ordered HgSe0.5Te0.5 in P-4m2, +5.4% [110]/[001] shear strain / PBE / theoretical electronic band gap 0.0 eV
ordered Mg0.25Cd0.75Te in P3m1, +2% axial strain in the [11-20] direction / PBE+D3 / volume per atom 34 A^3/atom
ordered WSe1.5Te0.5, free-standing 2D crystal, uniaxial ΔL/L_0 = +3% along the in-plane direction orthogonal to a shortest lattice vector / r2SCAN (remark: doubtful) / ionisation energy 5.4 eV
B2 CdCa / r2SCAN (remark: doubtful: it includes the strain energy of another functional's geometry) / E_f -0.4 eV per atom
rutile (TiO2), +3% [001]/[100] shear strain / rev-vdW-DF2 (remark: doubtful: the cell may not be fully relaxed) / theoretical electronic band gap 1.8 eV; vs experiment: unstrained TiO2 (rutile, P42/mnm): band gap 3.0 eV (direct)
Ag6SiMoO8 in R3 / PBE (remark: doubtful) / static dielectric constant κ 9
AlGaIn2Se6 in P-6m2 / SevenNet-l3i5 (machine-learned potential) / second-order elastic constant C44 22.79 GPa / Hill-averaged Poisson ratio 0.365 / polycrystalline longitudinal elastic wave velocity v_l 3.733 km/s / polycrystalline shear wave velocity 1.723 km/s / Debye temperature (elastic) 196.1 K
black As, 0.5 GPa / r2SCAN+rVV10 (remark: doubtful: it relaxed to a cell whose proportions differ from the given one's by over 8%; without LO-TO splitting) / highest optical phonon frequency at Γ 270 cm⁻¹; vs experiment: As (Cmce) at ambient pressure: highest zone-centre phonon 254.5 cm⁻¹ (295 K, Raman)
GeZnSSe in Amm2 / rev-vdW-DF2 / volume per atom 20 A^3/atom
AuPt in P-6m2 / r2SCAN / near-Fermi-level density of states (DOS, window half-width ≈ 0.2 eV) 0.467 states/eV per atom / avg. Fermi velocity v_F 7.929 10⁵ m/s / isotropic shear modulus μ (Hill approximation) 47.78 GPa / E_VRH 133.1 GPa / energy relative to the CuPt-type phase 24.85 meV per atom / Hill-averaged Poisson ratio 0.393
ordered Ta0.5Nb0.5P in Imm2, +1% [100] uniaxial strain, lateral dimensions fixed / PBE (remark: doubtful: the k-mesh, or the interpolation on it, may be too coarse; without LO-TO splitting) / highest optical phonon frequency at Γ 389 cm⁻¹
Mg3CaH8 in Immm / r2SCAN0 / theoretical lowest direct bandgap 5.646 eV
Nb3HfO8 in Immm, biaxial ε_∥ = +3.6%, (010) plane / PBEsol / near-Fermi-level density of states (DOS, window half-width ≈ 0.4 eV) 0.488 states/eV per atom
Ga3YN4 in Pm-3m / SevenNet-0 (machine-learned potential) / E_f -0.4 eV per atom
In2GaAl3N6 in Cm, -2.4% uniaxial strain along [100] / PBEsol / first-shell N bond distance (max.) 2.161 Å / mean transverse normal strain 0.670 %
VMo3S8 in Pmm2, biaxial ε_∥ = +0.5%, (010) plane / PBE+D3(BJ) / first-shell V bond distance (max.) 2.357 Å / perpendicular strain ε_⊥ along the (010) normal -0.170 %